Computed values

formula, symmetry, case, lab value, functional, remark, result
cubic TiC, -, -, "formation enthalpy -185 kJ/mol, or -0.959 eV/atom (NaCl type, 298 K)", r²SCAN, -, formation energy -0.96 eV per atom
NiWO4, "P2/c, monoclinic", -, "highest zone-centre phonon 891 cm⁻¹ (wolframite, monoclinic, powder, Raman)", RPBE, without LO-TO splitting, highest zone-center phonon frequency 807 cm⁻¹
rock-salt YbS, Fm-3m, -, a = 5.68 Å, revTPSS, -, lattice constant a 5.503 Å
LaNi, "Cmcm, orthorhombic", -, -, HSE06+D3, -, volume 21.1 Å³ per atom
2-MnP4, "P-1, triclinic", -, -, MS2, -, formation energy -0.39 eV per atom
hauerite (MnS2), Pa-3, -, volume 18.76 Å³/atom (diffraction), "PET-OMat (a learned potential that was trained on PBE), at its own relaxed structure and not DFT's", -, volume 18.9 Å³ per atom
orthorhombic FeSi2, -, -, -, BEEF-vdW, -, net magnetic moment 0.00 μB per atom
AlB2-type TaB2, -, -, "Debye temperature 452 K (calorimetric, low temperature, acoustic modes only convention, low-temperature heat capacity)", vdW-DF-cx, -, longitudinal speed of sound 6.88 km/s; transverse speed of sound 4.06 km/s; Debye temperature 638 K
paraelectric SbSI, Pnma, on the r2SCAN+rVV10 structure, SbSI (phase not stated): refractive index 3.2 (middle principal value), GGA-PBEsol, "on the structure from r²SCAN+rVV10, of the electrons alone, at long wavelengths", refractive index 3.21; birefringence 1.01
Ba2SmInTe5, Cmc21, -, "a = 4.535, b = 20.151, c = 14.086 Å (153 K, diffraction, on the paper's own axes)", vdW-DF-cx, -, lattice constant a 4.551 Å; lattice constant b 20.074 Å; lattice constant c 13.990 Å
SrBi2O6, P-31m, on the r2SCAN structure, optical gap 2.0 eV (diffuse reflectance), CAM-B3LYP, -, calculated band gap 5.63 eV
YCu2, "Imma, orthorhombic", -, -, DFT-LDA, -, isotropic shear modulus 24.2 GPa; isotropic Young's modulus 67.3 GPa; isotropic Poisson's ratio 0.391; elastic constant C11 159 GPa; elastic constant C12 75.2 GPa; elastic constant C13 109 GPa